crystal, symmetry, system, method, remark, calculated band gap [eV], observed
B6P, R-3m, -, HSEsol, -, 3.22, "band gap 3.3 eV (boron carbide type, 300 K, indirect, E perpendicular to c, optical absorption)"
GaRh2Li, Fm-3m, -, PBEsol+DMFT, -, 0.00, -
SnCaO3, R-3, "biaxial ε_∥ = -2%, (0001) plane", r²SCAN, -, 4.06, "unstrained SnCaO3 (R-3): band gap 4.4 eV (powder, optical absorption)"
LaCeIr2Ga6, Amm2, -1% biaxial strain in the (001) plane, HSE06, -, 0.00, -
Bi3Al2Ga3Sb2, C2, "biaxial ε_∥ = +0.8%, (001) plane", sX-LDA, -, 0.00, -
Na4PdPtSe4, Cm, -, GW (G0W0 from r²SCAN), -, 1.75, -
SiO2, I-42d, -, HSE06, -, 7.72, "SiO2 (amorphous, fused silica): band gap 9.0 eV (298 K)"
MoZrS4, R3m, -, r²SCAN+rVV10, -, 0.00, -
In2SrI4, C2/m, "-2.4% (010) biaxial strain, out-of-plane dimension fixed", r²SCAN50, -, 4.66, -
beta-HgCu2I4, -, -1.5% [001] uniaxial strain, LDA, -, 0.57, "HgCu2I4 (I-42m): band gap 1.96 eV (film, optical measurement)"
Al3P2As, I-4m2, "+3% (001) biaxial strain, out-of-plane dimension fixed", HSE06, -, 2.15, -
SnAu, P6/mmm, -, HSE03, doubtful: it relaxed to a cell whose proportions differ from the given one's by over 8%, 0.00, "SnAu (B8_1, P63/mmc): band gap 0 eV (a metal, no gap)"
Al5PtCd, P4/mmm, -, r²SCAN-L, -, 0.00, -
TiMoN2, Amm2, on the lattice of WMoN2, HISS, -, 0.00, -
Cu5ZnAl2, Cmmm, -, HISS, -, 0.00, -
TiAgNaRb2Se4, C222, -, HSE06, -, 2.33, -
LiMgTeI, R3m, -, PBEsol+D3(BJ), -, 2.85, -
HfRuIrTl, F-43m, -, mBEEF, -, 0.00, -
KTaO3, Pm-3m, -, HSE06, -, 3.50, "band gap 3.6 eV (powder, diffuse reflectance absorption spectroscopy)"
Sb4AlNAs4, I-4, +1% axial strain along [110] at fixed cross-section, HSE06, doubtful, 0.33, -
ZnNaSeH, R-3m, "biaxial ε_∥ = +0.75%, (11-20) plane", HSE06, -, 3.29, -
CaEuSn4, P2/m, -, HISS, doubtful: it relaxed to a cell whose proportions differ from the given one's by over 8%, 0.00, -
Sn2Na5, R-3m, -, LDA, -, 0.00, -
Al2Cu2MgBa, P-3m1, -, HSE06, -, 0.00, -
BaS2, Immm, "biaxial ε_∥ = +1.2%, (010) plane", WC, -, 0.59, "BaS2 (C2/c): band gap 2.72 eV (nanostructure, diffuse reflectance)"
L12 Mn3Ge, -, +2.4% axial strain along [001] at fixed cross-section, HSE06, -, 0.00, "unstrained Mn3Ge (phase not stated): band gap 0 eV (a metal, no gap)"
Mo3HfC2N2, P-3m1, -, HSE06, -, 0.00, -
Al5AgNbTi, P4/mmm, -, PBEsol, -, 0.00, -
Ni2TaSi3, P-4m2, -, LDA, -, 0.00, -
Ga4Ir2Sc, R-3m, -, HSE12s, -, 0.00, -
ordered Ga0.6Al0.4P, I-4m2, -, HSE06, -, 2.30, -
KN3, R-3m, -, LDA, -, 4.11, -